With PBE+D3(BJ), we obtain for trigonal In₄TeSe₂S (P3m1) an elastic tensor component C33 of 36.41 GPa, an elastic tensor component C44 of 9.05 GPa and a Hill-averaged Poisson ratio of 0.274.
With PBEsol, we obtain for low quartz (silicon(IV) oxide) an elastic tensor component C33 of 92.91 GPa, an elastic tensor component C44 of 52.92 GPa, an aggregate compressional wave velocity VP of 5.692 km/s, an aggregate shear-wave velocity VS of 3.895 km/s and an elastic Debye temperature θD of 539.7 K. Experimentally, it has a C33 of 107.2 GPa (α-quartz, 298 K, constant electric field), a C44 of 57.3 GPa (α-quartz, single crystal), a longitudinal speed of sound of 6000 m/s (quartz, average over directions), a transverse speed of sound of 4.09 km/s (295 K, Voigt-Reuss-Hill average of measured elastic constants) and a Debye temperature of 563 K (from elastic constants, acoustic-resonance spectroscopy).
Calculations on GeSi3 (P-4m2) with PBE yield an elastic tensor component C33 of 141.5 GPa, an elastic tensor component C44 of 71.86 GPa, a Hill-averaged Poisson ratio of 0.201, a theoretical Vickers hardness (Hv, empirical model) of 9.089 GPa, an aggregate compressional wave velocity VP of 7.238 km/s and an aggregate shear-wave velocity VS of 4.426 km/s.
Calculations on trigonal SiGe (P3m1) with optB88-vdW yield an elastic tensor component C33 of 167.7 GPa and an elastic tensor component C44 of 46.41 GPa.
Calculations on hexagonal cadmium monosulfide with PBE yield an elastic tensor component C33 of 86.78 GPa, an elastic tensor component C44 of 14.89 GPa, a Hill-averaged Poisson ratio of 0.356, an aggregate compressional wave velocity VP of 4.090 km/s, an aggregate shear-wave velocity VS of 1.935 km/s and an elastic Debye temperature θD of 218.5 K. As measured, CdS (P63mc) has a C33 of 93.8 GPa (hexagonal, class 6mm), a C44 of 14.9 GPa (hexagonal, single crystal, 298 K), a Poisson's ratio of 0.38 (hexagonal, polycrystal, 293 K), a longitudinal speed of sound of 4.47 km/s, a transverse speed of sound of 1800 m/s, or 1.8 km/s (hexagonal, point group 6mm, single crystal, shear mode) and a Debye temperature of 219 K (wurtzite, 0 K).
Calculations on hexagonal VSiC₂ (P6₃mc) with PBEsol yield an elastic tensor component C33 of 355.7 GPa and an elastic tensor component C44 of 69.79 GPa.
With PBE, we obtain for tetragonal Sr₂TiSnO₆ (P4/mmm) an elastic tensor component C33 of 295.2 GPa, an elastic tensor component C44 of 91.30 GPa, a Hill-averaged Poisson ratio of 0.244, an aggregate compressional wave velocity VP of 7.132 km/s, an aggregate shear-wave velocity VS of 4.151 km/s and an elastic Debye temperature θD of 581.9 K.
Calculations on tetragonal BiF₅ (bismuth(V) fluoride) (I4/m) with PBE+D3(BJ) yield an elastic tensor component C33 of 187.3 GPa, an elastic tensor component C44 of 8.79 GPa and a Hill-averaged Poisson ratio of 0.209.
Calculations on trigonal MgZnSSe (P3m1) with PBEsol yield an elastic tensor component C33 of 98.44 GPa, an elastic tensor component C44 of 16.82 GPa, a Hill-averaged Poisson ratio of 0.347, an aggregate compressional wave velocity VP of 4.903 km/s, an aggregate shear-wave velocity VS of 2.375 km/s and an elastic Debye temperature θD of 281.3 K.
Calculations on tetragonal KGaF₄ (potassium tetrafluorogallate) (I-4m2) with PBE yield an elastic tensor component C33 of 25.47 GPa and an elastic tensor component C44 of 4.66 GPa.
Calculations on trigonal AgCuCl₂ (P3m1) (in the AgCuBr₂ lattice) with GFN1-xTB (tight binding) yield an elastic tensor component C33 of 49.00 GPa and an elastic tensor component C44 of 11.11 GPa.
With LDA, we obtain for CuPt-ordered GaAlAs₂ (R3m) an elastic tensor component C33 of 151.0 GPa and an elastic tensor component C44 of 35.13 GPa.